Calculated properties

Formula & Space group & Case & lab value & Functional & Remark & Result \\
\hline
NiCoSi4 & R-3m & Ga_Si (10-fold site), sublattice concentration 1/16 & - & LDA & - & substitution energy 0.5 eV \\
Sn2CdPb3Te4Se2 & Cmmm & - & - & PBEsol & - & mean distance from Se to its 6 nearest neighbours 3.094 Å \\
Al4PtCoRu2 & P4/mmm & - & - & BLYP & doubtful: it includes the strain energy of another functional's geometry & formation energy -0.7 eV/atom \\
wurtzite BP & P63mc & (11-20) surface, slab thickness = 9.5 Å & BP (F-43m): smallest direct gap = 4.25 eV (film, photo- and electroreflectance) & LDA & - & calculated smallest direct gap 1.676 eV \\
ordered Hf0.5Zr0.5Se2 & C2/m & 2D slab, 2-layer stack & - & r2SCAN+D3(BJ) & - & electron affinity 5.1 eV \\
Nb2CN & R-3m & - & - & PBE & doubtful: it includes the strain energy of another functional's geometry & formation energy -0.9 eV/atom \\
fluorite CdF2 & - & (110) surface, slab thickness = 9.4 Å & bulk CdF2 (Fm-3m): smallest direct gap = 8.4 eV & HSE06@PBE & - & calculated smallest direct gap 5.306 eV \\
AlH3 & R-3c & - & AlH3 (Pnnm): volume = 9.52 Å³/atom (293 K, diffraction) & PBEsol & - & volume 8 Å³/atom \\